Calculated properties

With DFT-PBEsol, we obtain for Zn<sub>2</sub>SrBaO<sub>4</sub> (Amm2) (remark: doubtful: the cell and its end members may not have kept one structure) an energy relative to the composition-weighted average of BaZnO<sub>2</sub> and SrZnO<sub>2</sub> in their Cmcm forms of 8.354 meV per atom.
Calculations on copper germanium selenide (Cu<sub>2</sub>GeSe<sub>3</sub>) (Cmc2<sub>1</sub>) with MACE-MPA-0 (machine-learned potential) yield a mean atomic volume of 22.3 Å^3/atom. Measurements on Cu2GeSe3 (Cc) find a volume of 21.48 Å³/atom (293 K, diffraction).
With DFT (r2SCAN), we obtain for P substituting for Mg in MgCu2O3 (Pmmn) (25% P) a lattice parameter a of 4.002 Å, a cell length b of 9.725 Å, a unit-cell edge length c of 3.013 Å and an average distance from the impurity site to the 6 nearest atoms of 1.746 Å.
With hybrid DFT (HSE06), we obtain for TaHf<sub>2</sub>VC<sub>4</sub> (R-3m) an electronic DOS in a window of about ±0.2 eV centered on the Fermi energy of 0.247 states/eV per atom.
Calculations on MoTaB (Cmcm) with hybrid DFT (HSE06) yield a calculated energy gap of 0.00 eV.
Calculations on the Pb<sub>2</sub>SSe (110) surface (P4/nmm) (thickness t = 12.3 Å) with DFT-PBEsol yield a CBM depth below vacuum of 3.37 eV.
Calculations on Sn<sub>4</sub>MoS<sub>10</sub> (C2/m) with hybrid DFT (HSE06) yield a magnetic moment per atom of 0.13 μ_B/atom.
With r2SCAN+D3(BJ), we obtain for Sb substituting for Si in SiS2 (P21/c) (1 in 12) a net μ<sub>spin</sub> per cell of 1 μ_B and a largest single-site spin moment (m<sub>max</sub>) of 0.201 μ_B.